We ran MACE-MPA-0 (machine-learned potential) on ordered Sc₀.₅In₀.₅N [P-3m1] and found that its B_0 is 168 GPa. When scheelite-type potassium tetraoxotechnetate(VII) [I4₁/a] (P = 9 GPa) is calculated with MACE-MPA-0 (machine-learned potential), the atomic volume is 15 Å3/atom. Experimentally, KTcO4 (I41/a) at ambient pressure has a volume of 16.99 Å³/atom (diffraction). When SrRuO3 [Cmcm] (at 5 GPa) is calculated with PBEsol, the total DOS at the Fermi energy is 0.429 states/eV per atom. When Sn₂Ge₂SeTe₃ [Cm] (uniaxial strain ε = -1.6% along [001]) is calculated with HSE06@PBE, the calculated direct band gap is 0.669 eV. We ran PBE on InGa₃Al₂N₆ [P-4m2] (+3% biaxial strain in (001), no Poisson relaxation) (remark: doubtful) and found that its average high-frequency dielectric constant is 6.430. We ran MACE-MPA-0 (machine-learned potential) on delta′-niobium mononitride (+1.6% strain along [1-100], no Poisson relaxation) and found that its E(ε) − E(0) is 4.996 meV atom⁻¹ and its uniaxial normal stress (compression negative) is 8.938 GPa. We ran LDA on Al4PAs3 [Amm2] and found that its calculated direct band gap is 1.407 eV. We ran PBE0@PBE on tetragonal barium dioxide (under biaxial strain of -0.8% in the (100) plane) and found that its calculated direct band gap is 4.618 eV.